DFT results

trigonal Sn₂S₃Te in P3m1, no. 156 | PBE+D3(BJ) | average volume per atom: 24.4 Å3/atom
rhombohedral BiNaS₂ in R3̄m, no. 166, +1.5% isotropic strain within the (0001) plane | PBEsol | strain energy per atom: 2.853 meV per atom | average in-plane normal stress (+ tensile, − compressive): 1.377 GPa
orthorhombic NiCoGeSi in Pmm2, no. 25, -2.4% isotropic strain within the (010) plane | PBEsol | density of states N(E) averaged over approximately E_F ± 0.2 eV: 0.495 states/eV per atom | mean Fermi speed: 3.254 10⁵ m/s | strain energy per atom: 10.54 meV per atom | average in-plane normal stress (+ tensile, − compressive): -6.601 GPa
GaScCl6 in R3 | PBE+D3(BJ) | enthalpy of formation: -1.74 eV/atom
SiO2 in P6322, +2.4% biaxial strain in the (0001) plane | HSE06@PBE | calculated direct gap E_g,dir: 7.185 eV [measured: unstrained SiO2 (P42/mnm): optical gap = 8.75 eV (single crystal, 290 K, optical absorption threshold)]
orthorhombic MgGeSb₂ in Pna2₁, no. 33, under biaxial strain of +1% in the (001) plane, other dimensions fixed | r²SCANh | calculated electronic band gap: 1.17 eV
YB6 in Pm-3m, +2.25% biaxial strain in the (111) plane, other dimensions held | CHGNet 0.3.0 (machine-learned potential) | strain energy per atom: 11.10 meV per atom | average in-plane normal stress (+ tensile, − compressive): 7.981 GPa
trigonal PtMoSeTe₃ in P3m1, no. 156 | rev-vdW-DF2 | enthalpy of formation: -0.11 eV/atom
TaCoW2 in F-43m, +3% biaxial strain in the (001) plane | PBEsol (remark: not the ground state) | density of states N(E) averaged over approximately E_F ± 0.2 eV: 0.795 states/eV per atom | mean Fermi speed: 2.679 10⁵ m/s | near-E_F spin polarization: 0.89 % | largest on-site spin moment: 1.251 μB | strain energy per atom: 27.62 meV per atom | average in-plane normal stress (+ tensile, − compressive): 10.06 GPa
trigonal Zn₂HgMgS₄ in P3m1, no. 156 | PBE | enthalpy of formation: -0.76 eV/atom
MoSSe in P3m1, +1.5% biaxial strain in the (0001) plane | GFN1-xTB (tight binding) (remark: doubtful: it relaxed to a cell whose proportions differ from the given one's by over 8%) | conduction-band effective mass: 0.80 m_e
Hf2Ti3N5 in Immm, -0.8% biaxial strain in the (001) plane | CHGNet 0.3.0 (machine-learned potential) | average volume per atom: 10.4 Å3/atom